Calculated properties

IrNi2Si6 [Immm] by PET-OMat-S (machine-learned potential) => modulus of rigidity (Hill average) 39.32 GPa, aggregate Young's modulus Y (VRH) 109.2 GPa
Ru7Ir3 [P-6m2, #187] by SevenNet-0 (machine-learned potential) => modulus of rigidity (Hill average) 41.56 GPa, aggregate Young's modulus Y (VRH) 119.1 GPa, second-order elastic constant C11 346.5 GPa, second-order elastic constant C12 276.0 GPa, second-order elastic constant C13 262.7 GPa, second-order elastic constant C33 389.7 GPa
Zn3InScO6 [R3m, #160] by MACE-MPA-0 (machine-learned potential) => modulus of rigidity (Hill average) 46.24 GPa, aggregate Young's modulus Y (VRH) 124.0 GPa, second-order elastic constant C11 203.7 GPa, second-order elastic constant C12 121.4 GPa, second-order elastic constant C13 77.46 GPa, second-order elastic constant C33 208.0 GPa
SrCuGaP2 [I-4m2] by PET-OMat-S (machine-learned potential) => modulus of rigidity (Hill average) 23.71 GPa, aggregate Young's modulus Y (VRH) 62.97 GPa, second-order elastic constant C11 141.1 GPa, second-order elastic constant C12 22.25 GPa, second-order elastic constant C13 32.42 GPa, second-order elastic constant C33 97.66 GPa
Cs2SnGeI6 [P4/m, #83] by SevenNet-l3i5 (machine-learned potential) => modulus of rigidity (Hill average) 7.38 GPa, aggregate Young's modulus Y (VRH) 18.58 GPa, second-order elastic constant C11 17.55 GPa, second-order elastic constant C12 6.83 GPa, second-order elastic constant C13 9.87 GPa, second-order elastic constant C33 35.29 GPa
PbSi3Ge4 [Pmm2] by PET-OMAD-S (machine-learned potential) => modulus of rigidity (Hill average) 32.49 GPa, aggregate Young's modulus Y (VRH) 83.43 GPa, νH 0.284, longitudinal wave velocity of the polycrystalline aggregate 4.562 km s⁻¹, vt (polycrystal) 2.506 km s⁻¹, θD^el 291.0 K
CoPtSi2 [Pm, #6] by PET-OMat-S (machine-learned potential) => modulus of rigidity (Hill average) 83.39 GPa, aggregate Young's modulus Y (VRH) 217.2 GPa, νH 0.302, longitudinal wave velocity of the polycrystalline aggregate 5.556 km s⁻¹, vt (polycrystal) 2.959 km s⁻¹, θD^el 413.1 K
Sn2GeSi [P3m1] by GFN1-xTB (tight binding) => modulus of rigidity (Hill average) 21.81 GPa, aggregate Young's modulus Y (VRH) 58.86 GPa, second-order elastic constant C11 95.54 GPa, second-order elastic constant C12 49.85 GPa, second-order elastic constant C13 46.66 GPa, second-order elastic constant C33 110.0 GPa
Rb4ZrSe4 [P-43m, #215] by MACE-MPA-0 (machine-learned potential) => modulus of rigidity (Hill average) 8.52 GPa, aggregate Young's modulus Y (VRH) 21.58 GPa, second-order elastic constant C11 28.96 GPa, second-order elastic constant C12 8.62 GPa, second-order elastic constant C44 7.57 GPa
CdHgSTe [R3m, #160] by Stillinger-Weber (force field) => modulus of rigidity (Hill average) 20.70 GPa, aggregate Young's modulus Y (VRH) 54.71 GPa, second-order elastic constant C11 79.92 GPa, second-order elastic constant C12 38.37 GPa, second-order elastic constant C13 34.37 GPa, second-order elastic constant C33 85.64 GPa
LiSbTe2 [R-3m] by PBEsol => modulus of rigidity (Hill average) 21.84 GPa, aggregate Young's modulus Y (VRH) 54.29 GPa, second-order elastic constant C11 72.03 GPa, second-order elastic constant C12 19.72 GPa, second-order elastic constant C13 21.89 GPa
MoP [P-6m2, #187] by PET-OMat-S (machine-learned potential) => modulus of rigidity (Hill average) 141.5 GPa, aggregate Young's modulus Y (VRH) 346.4 GPa, second-order elastic constant C11 326.6 GPa, second-order elastic constant C12 97.09 GPa, second-order elastic constant C13 145.3 GPa, second-order elastic constant C33 516.9 GPa
InGaS3 [P63/mmc, #194] by PET-OMAD-S (machine-learned potential) => modulus of rigidity (Hill average) 25.06 GPa, aggregate Young's modulus Y (VRH) 67.77 GPa, second-order elastic constant C11 104.5 GPa, second-order elastic constant C12 79.15 GPa, second-order elastic constant C13 47.37 GPa, second-order elastic constant C33 130.4 GPa
half-Heusler ScAuSn by PBE => modulus of rigidity (Hill average) 43.72 GPa, aggregate Young's modulus Y (VRH) 112.8 GPa, second-order elastic constant C11 131.7 GPa, second-order elastic constant C12 68.54 GPa, second-order elastic constant C44 54.37 GPa, νH 0.290
HgSnSiO [R3m] by SevenNet-l3i5 (machine-learned potential) => modulus of rigidity (Hill average) 14.26 GPa, aggregate Young's modulus Y (VRH) 39.17 GPa, second-order elastic constant C11 66.50 GPa, second-order elastic constant C12 36.79 GPa, second-order elastic constant C13 44.03 GPa, second-order elastic constant C33 88.57 GPa
ordered Sn0.1875Si0.3125Ge0.5 [Pmm2, #25] by PET-MAD-S 1.6 (machine-learned potential) => modulus of rigidity (Hill average) 38.34 GPa, aggregate Young's modulus Y (VRH) 96.32 GPa, νH 0.256, Vickers hardness HV from an empirical formula 5.790 GPa, longitudinal wave velocity of the polycrystalline aggregate 5.007 km s⁻¹, vt (polycrystal) 2.867 km s⁻¹
zinc-blende HgTe by PET-MAD-S 1.6+D3(BJ) (machine-learned potential) => modulus of rigidity (Hill average) 8.52 GPa, aggregate Young's modulus Y (VRH) 23.90 GPa, second-order elastic constant C11 45.33 GPa, second-order elastic constant C12 38.37 GPa, second-order elastic constant C44 15.29 GPa, νH 0.402; vs observed: shear modulus 14.7 GPa, Young's modulus 39.4 GPa (290 K, Hill average from single-crystal stiffnesses), C11 54.8 GPa (zincblende, 290 K), C12 38.1 GPa (zincblende, 290 K), C44 20.4 GPa (single crystal, 290 K), Poisson's ratio 0.35 (290 K, Hill average from single-crystal stiffnesses)
Ba2TiO4 [I4/mmm] by MACE-MPA-0 (machine-learned potential) => modulus of rigidity (Hill average) 55.27 GPa, aggregate Young's modulus Y (VRH) 141.5 GPa, second-order elastic constant C11 179.5 GPa, second-order elastic constant C12 68.02 GPa, second-order elastic constant C13 71.07 GPa, second-order elastic constant C33 183.9 GPa
LiMgP [Pnma, #62] by PET-OMAD-S (machine-learned potential) => modulus of rigidity (Hill average) 39.52 GPa, aggregate Young's modulus Y (VRH) 94.17 GPa
CdZn2O3 [P3m1, #156] by PBE => modulus of rigidity (Hill average) 29.39 GPa, aggregate Young's modulus Y (VRH) 81.00 GPa, second-order elastic constant C11 155.9 GPa, second-order elastic constant C12 83.12 GPa, second-order elastic constant C13 80.95 GPa, second-order elastic constant C33 202.6 GPa
SnBr4 [P-43m] by LDA => modulus of rigidity (Hill average) 5.55 GPa, aggregate Young's modulus Y (VRH) 14.19 GPa, second-order elastic constant C11 15.85 GPa, second-order elastic constant C12 8.06 GPa, second-order elastic constant C44 7.03 GPa
α-Sn by PBE => modulus of rigidity (Hill average) 20.62 GPa, aggregate Young's modulus Y (VRH) 51.93 GPa, second-order elastic constant C11 55.18 GPa, second-order elastic constant C12 26.36 GPa, second-order elastic constant C44 26.21 GPa, νH 0.259; vs observed: C11 69 GPa (semiconducting form), C12 29.3 GPa (inelastic neutron scattering), C44 36.2 GPa (gray tin); Sn (I41/amd): shear modulus 20 GPa, Poisson's ratio 0.33 (293 K, annealed); Sn (β, I41/amd): Young's modulus 54 GPa
C [Fd-3m, #227] by GFN1-xTB (tight binding) => modulus of rigidity (Hill average) 508.3 GPa, aggregate Young's modulus Y (VRH) 1156 GPa, total energy with respect to the R-3m structure (form 1) -213.6 meV/atom, νH 0.137, Vickers hardness HV from an empirical formula 76.75 GPa; vs observed: shear modulus 536 GPa (diamond, treated as isotropic solid), Young's modulus 1000 GPa (diamond, type IIa), Poisson's ratio 0.07 (diamond, indenter), Knoop hardness 7000 kgf/mm² (diamond, natural)
Co3PdSi4 [R3] by PET-OMat-S (machine-learned potential) => modulus of rigidity (Hill average) 82.73 GPa, aggregate Young's modulus Y (VRH) 218.1 GPa, second-order elastic constant C11 311.2 GPa, second-order elastic constant C12 140.3 GPa, second-order elastic constant C13 140.4 GPa, second-order elastic constant C33 331.4 GPa